{"compound": "Ru2GeSi", "space_group": "P21, No. 4", "method": "AM05", "remark": "doubtful: it includes the strain energy of another functional's geometry", "enthalpy of formation [eV/atom]": -0.51}
{"compound": "L12 FeNi3", "system": "(111) slab, 8.1 Å film", "method": "DFT (PBEsol)", "surface energy [J/m²]": 2.38}
{"compound": "graphite (C)", "space_group": "P63/mmc, No. 194", "system": "2D sheet, 1 layer", "method": "rev-vdW-DF2", "average nearest-neighbor distance [Å]": 1.425, "out-of-plane distance between the outermost atoms [Å]": 0.000, "unit-cell parameter a [Å]": 2.468}
{"compound": "Sn2AsPCl2", "space_group": "Pm, No. 6", "system": "2D sheet, 3 layers", "method": "r²SCAN+D3(BJ)", "average nearest-neighbor distance [Å]": 2.406, "out-of-plane distance between the outermost atoms [Å]": 16.58, "average interlayer spacing [Å]": 6.524}
{"compound": "MgZnO2", "space_group": "R3m, No. 160", "system": "(11-20) slab, 9.8 Å film", "method": "PBE+D3", "conduction band minimum below the vacuum level [eV]": 3.68}
{"compound": "HfTiO4", "space_group": "I-4m2, No. 119", "system": "(100) slab, 7.8 Å film", "measured": "HfTiO4 (orthorhombic, Pbcn): optical gap 3.42 eV (film, annealed, indirect allowed transition, XPS Hf:Ti 0.38:0.62, optical absorption)", "method": "rSCAN", "theoretical band gap Eg [eV]": 3.31}
{"compound": "alpha-Si3N4", "space_group": "P31c", "system": "Bi substituting for Si (site 2 of 2), 1 in 12", "method": "DFT (PBEsol)", "remark": "doubtful", "net spin magnetisation per cell [Bohr magnetons]": 0.499, "maximum site-projected spin moment [Bohr magnetons]": 0.083}
{"compound": "In3GaN4", "space_group": "R3m, No. 160", "system": "(11-20) slab, 5.2 Å film", "method": "DFT (PBEsol)", "IP [eV]": 5.13}
{"compound": "CoFe", "space_group": "C2/m, No. 12", "system": "(100) slab, 4.2 Å film", "method": "DFT (PBE)", "average nearest-neighbor distance [Å]": 2.412, "extent of the slab's atomic coordinates along the surface normal [Å]": 2.781, "shortest interatomic distance [Å]": 2.391}
{"compound": "SnGeS2Se2", "space_group": "P21/m", "method": "DFT-LDA", "remark": "doubtful: the gap is so narrow that the bands may be inverted", "reciprocal of the direction-averaged inverse hole effective mass [m_0]": 0.523}
{"compound": "MgTe", "space_group": "I4/mmm", "system": "under +1.5% of biaxial strain in the (001) plane", "method": "RPBE", "theoretical occupied-unoccupied gap [eV]": 0.018}
{"compound": "IrCoGeSi", "space_group": "P21", "system": "(100) surface, 13.8 Å film", "method": "DFT (PBEsol)", "surface energy [J/m²]": 1.89}
{"compound": "PtIn2", "space_group": "Fm-3m, No. 225", "system": "substitutional Mg on the In site (Mg_In), 25% Mg", "method": "DFT (PBEsol)", "electronic density of states near the Fermi level (within about 0.4 eV) [states/eV per atom]": 0.395}
{"compound": "chalcopyrite ZnSiAs2", "system": "substitutional Sb on the Si site (Sb_Si), 1 in 8", "measured": "undoped ZnSiAs2 (I-42d): band gap 1.7 eV", "method": "r2SCAN meta-GGA", "theoretical widest band gap in the vicinity of the Fermi level [eV]": 0.681, "theoretical occupied-unoccupied gap [eV]": 0.000}
{"compound": "Nb2Cd3Sb2P2", "space_group": "Cmm2", "method": "DFT (PBEsol)", "enthalpy of formation [eV/atom]": 0.10}
{"compound": "w-BN", "space_group": "P63mc", "system": "(10-10) surface, 8.8 Å film", "measured": "BN (cubic, F-43m): electron affinity -0.3 eV", "method": "MS2", "conduction band minimum below the vacuum level [eV]": 2.27}
{"compound": "Cu2NiSn", "space_group": "Pmn21", "system": "(100) surface, 4.3 Å film", "method": "MACE-MPA-0 (machine-learned potential)", "surface energy [J/m²]": 0.89}
{"compound": "TiSi2", "space_group": "Immm", "system": "(010) surface, 8.5 Å film", "method": "DFT (PBEsol)", "N(EF) [states/eV per atom]": 0.349}
{"compound": "Al3GaN2P2", "space_group": "Pm", "method": "SCAN", "remark": "doubtful: it includes the strain energy of another functional's geometry", "enthalpy of formation [eV/atom]": -0.74}
{"compound": "AuPd3In", "space_group": "Cm, No. 8", "method": "DFT (PBE)", "V/N [Å³ per atom]": 17.2}
{"compound": "pyrochroite H2MnO2", "space_group": "P-3m1", "system": "sheet, 1 layer", "method": "DFT-LDA", "remark": "not the ground state", "maximum site-projected spin moment [Bohr magnetons]": 4.355}
{"compound": "Ca2Ge2Se3Te3", "space_group": "Cm", "method": "PW91", "theoretical band gap Eg [eV]": 0.00}
{"compound": "In2AlAs3", "space_group": "I-4m2, No. 119", "system": "(100) slab, 6.4 Å film", "method": "RPBE+D3", "remark": "doubtful: it includes the strain energy of another functional's geometry", "surface energy [J/m²]": 0.72}
{"compound": "Sn2GeSiO8", "space_group": "P-1", "method": "rigid-ion Morse (force field)", "modulus of rigidity (Hill average) [GPa]": 131.7, "Hill Young's modulus EH [GPa]": 335.3, "maximum zone-centre vibrational frequency of the computational cell [cm-1]": 929.1, "energy relative to the composition-weighted average of Ge3SiO8 and Sn3SiO8 in their C2/m forms [meV/atom]": 8.483}